Computed values

ReNiP (#62) / PET-OMat-S (machine-learned potential) / lowest zone-center optical phonon frequency (negative if imaginary) 92.71 cm⁻¹
Ta3Al5 (Pmmm) / r2SCAN meta-GGA / cell volume per atom 16 Å³/atom
BaSrCd4Sb4 (#10), in the BaCaCd4Sb4 lattice / r2SCAN meta-GGA / theoretical minimum vertical band gap 0.356 eV
Ga6N5As (#155) / GFN1-xTB (tight binding) (remark: without LO-TO splitting) / highest phonon wavenumber at q = 0 (without LO–TO splitting) 622 cm⁻¹
LaScTa2O8 (#3) / GGA-PBEsol / average distance from the La site to its 6 nearest neighbors 2.381 Å
Mo4GaSe4S4 (Cm) / PET-OMat-S (machine-learned potential) / G_VRH 45.79 GPa / Young's modulus (Voigt–Reuss–Hill average) 116.2 GPa
ordered WS0.75Se1.25 (#156), (0001)-plane biaxial strain: +2% / PBE+D3(BJ) / cell volume per atom 19 Å³/atom
HfSSe (#156) / WC / theoretical minimum vertical band gap 1.507 eV
YAlGe (#63) / LDA+SOC / theoretical band-gap energy 0.0 eV
RuNiZnSn (#99) / GGA-PBE / enthalpy of formation -0.1 eV atom⁻¹
HfTi4Cr2N7 (#160) / r2SCAN meta-GGA / magnetic moment 0.3 μ_B/atom
Fe2CoPd (#38) / GGA-PBE / magnetic moment 1.9 μ_B/atom
La2Ag4ZnGa (R-3m) / GGA-PBEsol / theoretical band-gap energy 0.0 eV
MnFe2Ga3O9 (#63) / PBE+U / unit-cell parameter a 9.733 Å / unit-cell edge length b 5.597 Å / length of lattice vector c 12.00 Å
Cs2CuF6 (#225) / GGA-PBE / unit-cell parameter a 9.120 Å / crystal density 3.882 g cm⁻³ / ⟨dNN⟩ 2.179 Å / minimum first-shell distance around Cs 3.250 Å / distance from cesium to the furthest atom in its first coordination sphere 3.250 Å [expt.: a = 8.873 Å (diffraction)]
In4BAsSb4 (#160) / GGA-PBE / cell volume per atom 31 Å³/atom
Nb3Co3Ge2Si (P-62m) / GGA-PBEsol / magnetic moment 0.2 μ_B/atom
RbI (rubidium iodide), atomically thin sheet / GGA-PBE / E_vac − E_CBM 1.6 eV
Ba4HgSnS6 (P-3m1) / HSE06@PBE / theoretical minimum vertical band gap 1.716 eV
GeSi3O8 (P321), P321 order with 50% unlike pairs / MACE-MPA-0 (machine-learned potential) / cell volume per atom 17 Å³/atom
HfNbTi2Si4 (#47), external pressure of 4 GPa / GGA-PBE / average DOS within approximately ±0.2 eV of the Fermi level 0.559 states/eV per atom
wurtzite magnesium oxide / GGA-PBEsol / theoretical minimum vertical band gap 3.367 eV [expt.: MgO (Fm-3m): band gap = 7.7 eV (direct, optical)]
K2ZrMoO6 (P4/mmm), at 6 GPa / GGA-PBE / unit-cell parameter a 4.023 Å / length of lattice vector c 8.093 Å / crystal density 4.581 g cm⁻³ / ⟨dNN⟩ 2.130 Å
MgMnS2 (#160) / DFT-LDA (remark: not the ground state) / magnetic moment 1.2 μ_B/atom